Computed values

UIr6Ge6 (No. 191) was studied in SevenNet-l3i5 (machine-learned potential) (remark: not the ground state; without LO-TO splitting), where its top zone-centre optical mode equals 294 cm⁻¹. ordered Sn0.25Ge0.75Te (No. 47) was studied in MACE-MPA-0 (machine-learned potential) (remark: without LO-TO splitting), where its top zone-centre optical mode equals 142 cm⁻¹. Within rigid-ion Morse (force field), Sr3Al2O6 (tristrontium aluminate) (No. 139) (remark: without LO-TO splitting) is found to have a top zone-centre optical mode of 746 cm⁻¹. Within GGA-PBEsol, ordered Mg0.375Zn0.625S0.75Te0.25 (No. 156) (remark: without LO-TO splitting) is found to have a top zone-centre optical mode of 386 cm⁻¹. Within HSE, CdWN2 (No. 194) (remark: without LO-TO splitting) is found to have a top zone-centre optical mode of 719 cm⁻¹. Within PET-OMat-S (machine-learned potential), Nb3Cr2 (No. 123) (remark: without LO-TO splitting) is found to have a top zone-centre optical mode of 271 cm⁻¹. Within MACE-MPA-0 (machine-learned potential), Zr2In (No. 63) (remark: without LO-TO splitting) is found to have a top zone-centre optical mode of 170 cm⁻¹. Within GGA-PBEsol, Rh6PdPt (Cmmm) (remark: without LO-TO splitting) is found to have a top zone-centre optical mode of 249 cm⁻¹. Within GGA-PBEsol, Mo3Si5Ge (No. 5) (remark: without LO-TO splitting) is found to have a top zone-centre optical mode of 412 cm⁻¹. Within PET-OMat-S (machine-learned potential), LaIrGe2 (No. 63) (remark: without LO-TO splitting) is found to have a top zone-centre optical mode of 231 cm⁻¹. Hf2MnIr2NiAl2 (No. 115) was studied in HSE (remark: without LO-TO splitting), where its top zone-centre optical mode equals 333 cm⁻¹. Within PET-OMat-S+D3(BJ) (machine-learned potential), C10H8Br2Fe (No. 4) (at 3 GPa) (remark: without LO-TO splitting) is found to have a top zone-centre optical mode of 3226 cm⁻¹. As measured, C10H8Br2Fe (P21) at ambient pressure has a highest zone-centre phonon of 3110 cm⁻¹ (powder, 295 K, FTIR in KBr pellet). Within GGA-PBEsol, NbMo2Ge2Si4 (No. 42) (remark: without LO-TO splitting) is found to have a top zone-centre optical mode of 380 cm⁻¹. Ca2LuSbO6 (C2/m) was studied in MACE-MPA-0 (machine-learned potential) (remark: without LO-TO splitting), where its top zone-centre optical mode equals 716 cm⁻¹. Ca2CoOsO6 (I4/m) was studied in GGA-PBEsol (remark: without LO-TO splitting), where its top zone-centre optical mode equals 693 cm⁻¹. Within GGA-PBEsol, V2C (divanadium carbide) (No. 164) (on the lattice of Ta2C) (remark: without LO-TO splitting) is found to have a top zone-centre optical mode of 618 cm⁻¹. Zr2Ru3Ni (No. 166) was studied in SevenNet-l3i5 (machine-learned potential) (remark: without LO-TO splitting), where its top zone-centre optical mode equals 289 cm⁻¹. Within PET-OMat-S (machine-learned potential), PdGaSn (No. 160) (remark: without LO-TO splitting) is found to have a top zone-centre optical mode of 165 cm⁻¹. Within PET-OMat-S+D3(BJ) (machine-learned potential), Ag3CuY4Te8 (No. 81) (remark: without LO-TO splitting) is found to have a top zone-centre optical mode of 198 cm⁻¹. Within DFT-LDA, Sc2InS (No. 166) (remark: without LO-TO splitting) is found to have a top zone-centre optical mode of 385 cm⁻¹. Within MACE-MPA-0 (machine-learned potential), Ti2NiLi5 (No. 139) (remark: without LO-TO splitting) is found to have a top zone-centre optical mode of 395 cm⁻¹. Within PET-OMat-S (machine-learned potential), PtInGa (P4/nmm) (remark: without LO-TO splitting) is found to have a top zone-centre optical mode of 171 cm⁻¹. ordered Cs0.5K0.5ZnBi (No. 164) was studied in GGA-PBEsol (remark: without LO-TO splitting), where its top zone-centre optical mode equals 165 cm⁻¹. Within PET-OMAD-S (machine-learned potential), YScTl2Te4 (No. 10) (remark: without LO-TO splitting) is found to have a top zone-centre optical mode of 206 cm⁻¹.